Calculated properties

When MgRuY2 in P4/mmm is calculated with WC, the density of states N(E) averaged over approximately EF ± 0.2 eV is 0.704 states/eV per atom and the average electron speed at the Fermi level is 3.388 10⁵ m/s.
When CGe2Mg3N6 in C2/m is calculated with DFT (LDA), the electron effective mass m* is 0.47 m₀.
We ran DFT-PBEsol on Ca4S3Se in P4/mmm (at 0.5 GPa) and found that its computed minimum direct band gap is 2.007 eV.
When CaGa6Ni in P4/mmm is calculated with PBEsol+DMFT, the computed band gap Eg is 0.0 eV.
We ran TASK on AgSnGaF6 in P312 (-3% biaxial strain in the (11-20) plane, other dimensions held) and found that its computed band gap Eg is 4.0 eV.
We ran hybrid DFT (HSE06) on Cu3Pd in R-3m and found that its computed band gap Eg is 0.0 eV. In the lab, Cu3Pd (Fm-3m) shows a band gap of 0 eV (a metal, no gap).
When Cu2IrTa in I4/mmm is calculated with PBEsol+SOC (remark: doubtful: it includes the strain energy of another functional's geometry), the formation energy per atom is -0.2 eV atom⁻¹.
When Y2ZnZr in P4mm is calculated with DFT (r2SCAN), the resistivity–mean free path product in the basal plane is 11.60 10⁻¹⁶ Ω m² and the out-of-plane (c-axis) ρλ product is 20.02 10⁻¹⁶ Ω m².
We ran WC on AlB2-type B2Hf (ε_biax = +2.25% in the (10-10) plane) and found that its wavenumber of the lowest-lying optical phonon at the Brillouin zone centre (negative if imaginary) is 407.7 cm^-1.
When Hf2S2Se4Zr in P3m1 is calculated with DFT (LDA), the volume is 23 Å³/atom.
When InSiTe3 in P-31m is calculated with r2SCAN+D3(BJ), the volume is 31 Å³/atom.
We ran DFT (r2SCAN) on FN3Sr in P21/m (remark: without LO-TO splitting) and found that its highest phonon wavenumber at q = 0 (without LO–TO splitting) is 2183 cm^-1.
When HfMo3N6Nb2 in P312 is calculated with r2SCAN-L, the computed band gap Eg is 0.0 eV.
We ran hybrid DFT (HSE06) on AlC2W in P3m1 and found that its computed band gap Eg is 0.0 eV.
We ran DFT (r2SCAN) on BeMg2S3 in Cc and found that its computed band gap Eg is 3.9 eV.
When AsGa5N2PSb in Cm is calculated with DFT (r2SCAN), the formation energy per atom is -0.2 eV atom⁻¹.
When Mg2ScPd3 in P4/mmm (+3% uniaxial strain along [110]) is calculated with rev-vdW-DF2, the volume is 17 Å³/atom.
When Ag3HfTi2 in P4/mmm (cell parameters taken from HfTi2Zn3) is calculated with PET-OMat-S (machine-learned potential) (remark: without LO-TO splitting), the highest phonon wavenumber at q = 0 (without LO–TO splitting) is 230 cm^-1.
When Ba2CoAuN in P4/mmm is calculated with DFT-PBEsol, the density of states N(E) averaged over approximately EF ± 0.2 eV is 0.455 states/eV per atom.
When K4Au4Se2TeS in Imm2 is calculated with DFT (LDA) (remark: doubtful: it relaxed to a cell whose proportions differ from the given one's by over 8%), the volume is 27 Å³/atom.
When Hf2Nb5S12Ta in P1 is calculated with LC-ωPBE, the volume is 21 Å³/atom.
We ran DFT-PBEsol on CLiSc in F-43m and found that its volume is 12 Å³/atom.
When AgGaSe2O8 in C2/m is calculated with GAM, the volume is 15 Å³/atom.
We ran WC on NbVF6 in I4/mmm (+1.5% biaxial strain in the (001) plane) and found that its density of states N(E) averaged over approximately EF ± 0.4 eV is 0.507 states/eV per atom and its largest on-site spin moment is 2.317 μB.
We ran MACE-MPA-0 (machine-learned potential) on MnSiO3 in R-3 (+0.8% biaxial strain in the (0001) plane) and found that its volume is 10 Å³/atom. In the lab, unstrained MnSiO3 (P-1) shows a volume of 11.50 Å³/atom (diffraction).
We ran WC on Sr2CAs2ClBr in Cm and found that its volume is 29 Å³/atom.
We ran DFT (r2SCAN) on AcClS in F-43m ((111) biaxial strain, ε∥ = +1%, ε⊥ = 0) and found that its energy difference ΔE with respect to the unstrained lattice is 2.301 meV per atom and its average in-plane stress (tensile positive) is 1.229 GPa.
We ran HISS+SOC on Nb5WSn2 in P-4m2 and found that its density of states N(E) averaged over approximately EF ± 0.2 eV is 0.657 states/eV per atom.
When GaO4Ta in Cmmm is calculated with MS2, the orientationally averaged effective hole mass (harmonic average) is 1.756 m₀.
When Mg5Y in P6/mmm is calculated with MACE-MPA-0 (machine-learned potential), the volume is 25 Å³/atom.
We ran TM on η-Mn3N2 (ε_biax = -1.5% in the (001) plane) and found that its density of states N(E) averaged over approximately EF ± 0.4 eV is 0.483 states/eV per atom and its largest on-site spin moment is 3.268 μB. Experiment gives unstrained Mn3N2 (I4/mmm) an ordered moment of 3.4 μB (for Mn, 11 K, neutron powder diffraction).
We ran DFT-PBEsol on Au2SnSr in R-3m and found that its single-crystal elastic constant C13 is 38.50 GPa, its single-crystal elastic constant C33 is 48.27 GPa, its single-crystal elastic constant C44 is 21.20 GPa, its direction-averaged Drude plasma frequency is 5.480 eV, its ωp (basal plane) is 6.415 eV and its direction-averaged resistivity scaling figure of merit (ρ0λ) is 14.36 10⁻¹⁶ Ω m².